DFT results

* FeCoO2 (P2/m, monoclinic), (100) in-plane biaxial strain of -1.5%: GGA-PBEsol largest spin moment on one atom 3.410 μB, energy relative to the unstrained cell 3.754 meV/atom, mean in-plane stress, positive in tension -4.269 GPa
* vacancy-ordered double perovskite Cs2SnI6: HSE06+D3(BJ) theoretical band gap 0.74 eV
* PdBr2 (C2/c): DFT-LDA electron effective mass 0.52 electron masses
* MgCd2SeTe2 (Cm, monoclinic), uniaxial [010] strain of -1.5%: MACE-MPA-0+D3(BJ) (machine-learned potential) volume 31.9 Å³ per atom
* SnCl4 (P2/c): r2SCAN+D3(BJ) volume 26.6 Å³ per atom
* Ti2CdN2 (P4mm, tetragonal): GGA-PBE (remark: without LO-TO splitting) highest zone-center phonon 609 cm⁻¹
* HfZr2Ni3Al3 (Amm2, orthorhombic), (001) in-plane biaxial strain of +4.5%: GGA-PBE lattice constant a 3.665 Å, lattice constant b 12.41 Å, lattice constant c 6.621 Å, density 6.812 g/cm³, mean distance to the nearest neighbour 2.573 Å, shortest distance from Hf to its first shell of neighbours 2.708 Å
* NbRu (P4/mmm): PET-OMat-S (machine-learned potential) shear modulus (Hill average) 48.85 GPa, Young's modulus (Hill average) 136.7 GPa, elastic constant C11 298.0 GPa, elastic constant C12 187.2 GPa, elastic constant C13 192.6 GPa, elastic constant C33 284.8 GPa
* Nb2Mo2Se5Te3 (Pm), +1.6% uniaxial strain along [001], other dimensions held: r2SCAN+rVV10 density of states within about 0.4 eV of the Fermi level 0.381 states/eV per atom, energy relative to the unstrained cell 0.598 meV/atom, uniaxial stress, positive in tension 0.651 GPa
* ordered Zr0.5Ti0.5Se2 (P2/m, monoclinic), (100) in-plane biaxial strain of -2.4%: r2SCAN+D3(BJ) (remark: doubtful) density of states within about 0.2 eV of the Fermi level 0.126 states/eV per atom
* cubic SrSnO3: TASK (remark: doubtful) hole mass (harmonic mean over directions) 1.091 m_e
* Ta2CN (Imm2, orthorhombic): GGA-PBE density 14.32 g/cm³, mean distance to the nearest neighbour 2.235 Å, lattice constant a 3.004 Å, lattice constant b 5.763 Å, lattice constant c 5.195 Å, mean distance from the Ta site to its 6 nearest neighbours 2.254 Å
* monoclinic Li2MnO3: PBE+U largest spin moment on one atom 2.924 μB; vs measured: ordered moment 2.296 μB (single crystal, for Mn, 10 K, single-crystal neutron diffraction)
* AgAsS2 (R-3m, rhombohedral): SCAN (remark: doubtful: it includes the strain energy of another functional's geometry) formation energy -0.11 eV per atom
* HfZrSi2O8 (I-4), +2% uniaxial strain along [001]: GGA-PBEsol lattice constant a 4.706 Å, lattice constant c 10.64 Å, density 6.396 g/cm³, mean distance to the nearest neighbour 1.736 Å, shortest distance from Si to its first shell of neighbours 1.659 Å, longest distance from Si to its first shell of neighbours 1.659 Å
* Ca2HgH6 (I4/mmm, tetragonal): DFT-LDA volume 10.5 Å³ per atom